Simulation summary

We ran DFT-PBEsol on Y6Pd2LiAg3 (I4mm) and found that its density of electronic states g(E) within roughly 0.4 eV on either side of the Fermi level is 0.779 states/eV per atom.
When Lu₂CaSbN (P4/mmm, tetragonal) is calculated with DFT-PBEsol, the in-plane ρλ product is 11.46 10⁻¹⁶ Ω m², the (ρλ)_c is 9.319 10⁻¹⁶ Ω m², the ν (Hill average) is 0.266, the polycrystalline longitudinal sound velocity is 4.115 km/s, the isotropic aggregate VS is 2.322 km/s and the Debye temperature derived from elastic moduli is 281.9 K.
We ran DFT-PBEsol on LiRbSeO₄ (F-43m, cubic) (on the lattice of CsLiSeO4) and found that its calculated bandgap energy is 3.84 eV.
When Pt2Ag2Zn (I4/mmm) is calculated with PET-OMat-S (machine-learned potential), the second-order elastic constant C44 is 59.18 GPa, the ν (Hill average) is 0.350, the polycrystalline longitudinal sound velocity is 3.804 km/s, the isotropic aggregate VS is 1.828 km/s and the Debye temperature derived from elastic moduli is 242.9 K.
When AlGa₂N₃ (P3m1, trigonal) is calculated with GLLB-SC, the calculated bandgap energy is 3.81 eV. Experimentally, AlGa2N3 (alloy, P63mc) has a band gap of 4.09 eV (film, photoluminescence peak).
We ran DFT-PBEsol on SnC (P4₂/mnm, tetragonal) (remark: without LO-TO splitting) and found that its highest optical phonon frequency at Γ is 682 1/cm.
We ran DFT-r2SCAN on PtHfZr (P4/nmm, tetragonal) (on the lattice of ZrTiPt) and found that its mean nearest-neighbor separation is 2.801 Å and its mean Hf-site bond distance (CN = 14) is 3.049 Å.
When GaAlCa₃As₄ (C2, monoclinic) is calculated with DFT-r2SCAN, the average electron effective mass is 0.42 m0.
We ran DFT-r2SCAN on Cd₃Hg₂S₄Se (R3m, rhombohedral) (on the lattice of Hg2Zn3S4Se) and found that its mean nearest-neighbor separation is 2.429 Å and its mean Cd-site bond distance (CN = 4) is 2.434 Å.
We ran DFT-r2SCAN on chalcopyrite BeSiAs2 (I-42d) (remark: without LO-TO splitting) and found that its highest optical phonon frequency at Γ is 554 1/cm.
When InAg₂Ta (P2/m, monoclinic) is calculated with DFT-PBEsol, the cell volume per atom is 18.0 A^3/atom.
When VO2 (P63/mmc) is calculated with r²SCAN+D3(BJ), the density of electronic states g(E) within roughly 0.2 eV on either side of the Fermi level is 0.407 states/eV per atom, the spin polarization near the Fermi level is -74.25 % and the highest spin moment of any atom is 0.672 μ_B.
We ran DFT-PBEsol on MgHg4SeTe4 (Imm2) and found that its formation energy is -0.31 eV per atom.
We ran DFT-PBEsol on Hg4S3Te (P3m1) (remark: without LO-TO splitting) and found that its highest optical phonon frequency at Γ is 272 1/cm.
We ran DFT-PBEsol on RbCl₃ (R-3m, rhombohedral) and found that its second-order elastic constant C11 is 10.57 GPa, its second-order elastic constant C12 is 8.64 GPa, its second-order elastic constant C13 is 8.01 GPa, its second-order elastic constant C33 is 15.30 GPa and its second-order elastic constant C44 is -0.05 GPa.
When Zn₄BeS₄Se (Imm2, orthorhombic) is calculated with HISS+SOC, the calculated bandgap energy is 3.79 eV.